## Na3ReO4(O2) (I4/mcm)
r2SCAN results
ΔEf: -1.52 eV/atom

## La₂CoHfO₆ (P2₁/c, monoclinic)
r²SCAN+U+rVV10 results
net magnetization: 0.00 μB/atom

## Ca3NiMnO6 (R-3c)
r²SCAN+U results
remark: the magnetic order is undecided
largest atomic magnetic moment: 2.58 μB
magnetization: 0.09 T
energy gain of the FM state over the most stable alternative spin configuration: -15 meV per magnetic atom
lab value: ordered moment 2.2 μB (for Mn, neutron powder diffraction)

## ZnSnSbP (Cc)
r²SCAN+rVV10 results
calculated energy gap: 0.59 eV